Calculated properties

NaLiCdSiO4 (Pmm2) by PBE0@PBE => calculated band gap 2.62 eV
ordered In<sub>0.75</sub>Ga<sub>0.25</sub>N (Cm, monoclinic), (010)-oriented surface, thickness t = 3.4 Å by HSEsol => calculated band gap 2.17 eV
YZnAsO (P4/nmm, tetragonal), (100)-oriented surface, thickness t = 7.9 Å by HSE06@PBE => calculated band gap 1.60 eV [expt.: bulk YZnAsO (P4/nmm): band gap = 1.9 eV (optical)]
chalcopyrite CdGeP<sub>2</sub> by HSE06+D3(BJ) => calculated band gap 1.78 eV [expt.: band gap = 1.8 eV]
AlN, 2D sheet by r2SCAN+D4 => calculated band gap 3.42 eV
Sn2SSe (Pmn21), (100) surface, 4.1 Å film by PBEsol => calculated band gap 0.81 eV
ScInAl<sub>2</sub>N<sub>4</sub> (P3m1, trigonal), (11-20)-oriented surface, thickness t = 6.6 Å by B3LYP => calculated band gap 2.92 eV
ordered Sn<sub>0.5</sub>Si<sub>0.5</sub>O<sub>2</sub> (P-42<sub>1</sub>m, tetragonal), (001)-oriented surface, thickness t = 11.9 Å by PBEsol (remark: doubtful: the gap is so narrow that the bands may be crossed or inverted) => calculated band gap 0.10 eV
InAl<sub>2</sub>P<sub>2</sub>As (Imm2, orthorhombic), (100)-oriented surface, thickness t = 8.0 Å by PBEsol => calculated band gap 1.24 eV
Be2CdZnTe4 (Cm) by r2SCAN => calculated band gap 2.23 eV
wurtzite CdTe (P6<sub>3</sub>mc, hexagonal), (10-10)-oriented surface, thickness t = 7.9 Å by PBE => calculated band gap 1.46 eV [expt.: CdTe (P63mc): band gap = 1.47 eV (film, UV-Vis absorption)]
AlSe (C2/m) by HSEsol => calculated band gap 1.89 eV